Computed values

[GGA-PBE] MnPdGe in P-62m, spins alternating (0001) planes: volume = 15.4 Å³/atom; vs experiment: MnPdGe (P-62m): volume = 15.17 Å³/atom (diffraction)
[GGA-PBEsol] Cu2InAlO4 in P-3m1, +2% biaxial strain in the (10-10) plane, other dimensions held: lowest optical phonon at the zone centre (negative if imaginary) = 59.44 cm⁻¹